Computed values

r2SCAN run on Ti2VS4 [C2/m] finished: atomic volume = 17.1 A^3/atom
r2SCAN run on Ga₃In₄Sr₂Zn [P-4m2] finished: atomic volume = 24.6 A^3/atom
r2SCAN+rVV10 run on Au₂CeK₂Se₄ [C2/m] finished: atomic volume = 26.1 A^3/atom
r2SCAN run on NbW7 [P4/mmm] finished: atomic volume = 16.1 A^3/atom
r2SCAN run on ErPtSi [Pnma] finished: atomic volume = 18.1 A^3/atom
r2SCAN+rVV10 run on C₂₂H₁₈Cl₂N₂Pd [P-1] finished: atomic volume = 10.0 A^3/atom; vs experimental value: volume 10.53 Å³/atom (200 K, diffraction)
r2SCAN run on BaGa₂Sr₄ [Cmmm] finished: atomic volume = 42.1 A^3/atom
r2SCAN run on Au7Ga3 [P63mc] finished: atomic volume = 17.9 A^3/atom
r2SCAN+rVV10 run on C₈H₁₀N₂OS [P-1] finished: atomic volume = 9.5 A^3/atom; vs experimental value: volume 9.93 Å³/atom (100 K, diffraction)
r2SCAN+rVV10 run on CoPdTe₄ [P2/m] finished: atomic volume = 23.6 A^3/atom
r2SCAN run on ZrFeCo4 [F-43m] finished: atomic volume = 12.7 A^3/atom
r2SCAN run on Au₃Ba₈Si₄₃ [R32] finished: atomic volume = 20.9 A^3/atom